Within TM, a gallium atom occupying a germanium lattice site in GeSi<sub>2</sub> in P6<sub>3</sub>/mmc (1/12 substitution) is found to have a calculated E<sub>LUMO</sub> − E<sub>HOMO</sub> of 0.000 eV.
Within HSE06, Ti<sub>4</sub>LaBa<sub>3</sub>O<sub>12</sub> in P4/mmm is found to have a mean density of states in a window of roughly ±0.4 eV centred on E<sub>F</sub> of 0.174 states/eV per atom.
Within vdW-DF-cx, a (10-10)-oriented surface of IrLa in P6<sub>3</sub>/mmc (film 3.8 angstroms in thickness) (remark: doubtful: it includes the strain energy of another functional's geometry) is found to have a surface energy per unit area of 1.58 J m-2.
Within rev-vdW-DF2, the neutral lithium interstitial in AlIn<sub>6</sub>P<sub>6</sub>As in R3m (42-atom cell, μ<sub>i</sub> = μ<sub>i</sub>(pure element)) (remark: doubtful: it includes the strain energy of another functional's geometry) is found to have a ΔE<sub>f</sub> of 0.06 eV.
Within PBEsol, a neutral Cu vacancy in Zr5CuSb3 in P63/mcm (36-atom cell, from the pure elements) is found to have a ΔE<sub>f</sub> of 0.94 eV.
A neutral gallium-on-copper antisite defect in AlGaCu<sub>2</sub>Co<sub>2</sub>Ti<sub>2</sub> in P-4m2 (32-atom cell, μ<sub>i</sub> = μ<sub>i</sub>(pure element)) was studied in r²SCAN+SOC (remark: doubtful: it includes the strain energy of another functional's geometry), where its ΔE<sub>f</sub> equals 0.02 eV.
A freestanding sheet of V<sub>3</sub>WSe<sub>8</sub> was studied in HSE12s, where its maximum local spin moment equals 1.551 μB.
Within HSE06, a (010)-oriented surface of Sn<sub>2</sub>SrRb<sub>2</sub>Se<sub>4</sub> in C2/m (film 8.4 angstroms in thickness) is found to have a surface energy per unit area of 0.24 J m-2.
O substituting for N (site 2 of 3) in Ga6Al2N3As5 in P1 (1 in 6) was studied in HSE06, where its calculated E<sub>LUMO</sub> − E<sub>HOMO</sub> equals 0.000 eV.
Within HSE06, a (11-20)-oriented surface of InV<sub>4</sub>C<sub>2</sub>As in P-6m2 (film 4.5 angstroms in thickness) is found to have a work function φ of 4.46 eV.
Within MACE-MPA-0+D3(BJ) (machine-learned potential), Al<sub>4</sub>InP<sub>2</sub>As<sub>3</sub> in Imm2 is found to have a compression modulus of 87 GPa.
Within mBEEF, a lead atom occupying a tungsten lattice site in Al<sub>5</sub>W in P6<sub>3</sub>22 (1/8 substitution) is found to have a mean density of states in a window of roughly ±0.4 eV centred on E<sub>F</sub> of 0.294 states/eV per atom.
Within r²SCAN+rVV10, an indium atom occupying a gallium lattice site in GaZnIr<sub>2</sub> in Fm-3m (1/8 substitution) is found to have an energy of substitution of 1.05 eV.
Within LAK, cubic MoC is found to have a mean density of states in a window of roughly ±0.4 eV centred on E<sub>F</sub> of 0.624 states/eV per atom.
Within PBEsol+DMFT, ZnTiZrSi in F222 is found to have a maximum long-time d-shell magnetic moment in the paramagnetic phase of 0.216 μB, a largest instantaneous d-electron local moment of 1.658 μB and a quasiparticle mass enhancement of 1.151.
Experimentally, CuLaOTe (P4/nmm) has a band gap of 2.4 eV (powder, optical measurement). CuLaOTe in P4/nmm was studied in OFR2, where its calculated maximum gap around the Fermi energy equals 1.314 eV and its calculated E<sub>LUMO</sub> − E<sub>HOMO</sub> equals 1.314 eV.
The neutral hydrogen interstitial in LiIO<sub>3</sub> in P3 (30-atom cell, μ<sub>i</sub> = μ<sub>i</sub>(pure element)) was studied in MACE-MPA-0 (machine-learned potential), where its ΔE<sub>f</sub> equals -0.80 eV.
Within PBEsol, NbVO<sub>4</sub> in C2/m (remark: without LO-TO splitting) is found to have a highest optical phonon frequency at Γ of 741 cm^-1.
A (010)-oriented surface of GaAu<sub>2</sub>Mg<sub>3</sub>Ca<sub>2</sub> in Cm (film 4.4 angstroms in thickness) was studied in r2SCAN (remark: doubtful), where its mean density of states in a window of roughly ±0.2 eV centred on E<sub>F</sub> equals 0.732 states/eV per atom.
A (101)-oriented surface of Al<sub>6</sub>Ag in I4/mmm (film 8.6 angstroms in thickness) was studied in HSE06 (remark: doubtful: it includes the strain energy of another functional's geometry), where its surface energy per unit area equals 1.02 J m-2.
Within r2SCAN, Zn<sub>7</sub>S<sub>3</sub>TeSe<sub>3</sub> in Cm is found to have an average volume per atom of 22.1 Å³/atom.
Sn2STe in Pmc21 was studied in HSE06, where its calculated E<sub>g</sub>^dir equals 0.989 eV.
Within HSE06, the (010) surface of CaWO4 in P2/c (5.8 Å film) is found to have a surface energy per unit area of 0.26 J m-2.
Within PET-OMAD-S (machine-learned potential), Cs2AgBiCl6 in I4/m is found to have a compression modulus of 28 GPa.
A (10-10)-oriented surface of AlTi<sub>2</sub>N in P6<sub>3</sub>/mmc (film 12.8 angstroms in thickness) was studied in r2SCAN, where its mean density of states in a window of roughly ±0.2 eV centred on E<sub>F</sub> equals 0.664 states/eV per atom.
A (110)-oriented surface of GaSrN in P4/nmm (film 10.7 angstroms in thickness) was studied in PET-OMAD-S (machine-learned potential), where its surface energy per unit area equals 0.47 J m-2.
Within PBEsol, a (010)-oriented surface of CsO<sub>3</sub> in P2<sub>1</sub>/c (film 9.0 angstroms in thickness) (remark: doubtful: the cell's symmetry or starting geometry may have kept it from a lower structure) is found to have a mean density of states in a window of roughly ±0.2 eV centred on E<sub>F</sub> of 0.667 states/eV per atom.
A boron atom occupying a carbon lattice site in Cr<sub>23</sub>C<sub>6</sub> in Fm-3m (1/6 substitution) was studied in r2SCAN, where its mean density of states in a window of roughly ±0.4 eV centred on E<sub>F</sub> equals 0.777 states/eV per atom.
Within BEEF-vdW, the neutral aluminum vacancy in AlGa<sub>3</sub>Ni<sub>3</sub>Pd in R3 (32-atom cell, μ<sub>i</sub> = μ<sub>i</sub>(pure element)) (remark: doubtful: it includes the strain energy of another functional's geometry) is found to have a ΔE<sub>f</sub> of 2.42 eV.
NaCl-type RuH was studied in LDA (remark: doubtful: it includes the strain energy of another functional's geometry), where its enthalpy of formation equals -0.02 eV/atom.
AgLi<sub>2</sub>AsSe<sub>4</sub> in I-42m was studied in PBEsol, where its c<sub>33</sub> equals 37.08 GPa, its c<sub>44</sub> equals 6.98 GPa, its maximum zone-centre phonon frequency ω<sub>max</sub> of the modelled cell equals 383.7 cm^-1, its Poisson's ratio from the Hill-averaged bulk and shear moduli equals 0.390, its longitudinal acoustic velocity (polycrystalline average) equals 3.218 km/s and its polycrystalline shear wave velocity equals 1.365 km/s.
Within r²SCAN+rVV10, a niobium atom occupying a tantalum lattice site (site 2 of 2) in Ta<sub>2</sub>ZrHfSe<sub>8</sub> in Cm (1/4 substitution) is found to have a unit cell dimension a of 25.64 Å, a b lattice parameter of 3.611 Å, a unit-cell parameter c of 6.290 Å, an avg. dopant–NN distance (6 neighbors) of 2.622 Å and a ΔV<sub>atom</sub>/V<sub>atom</sub> of 0.014 %.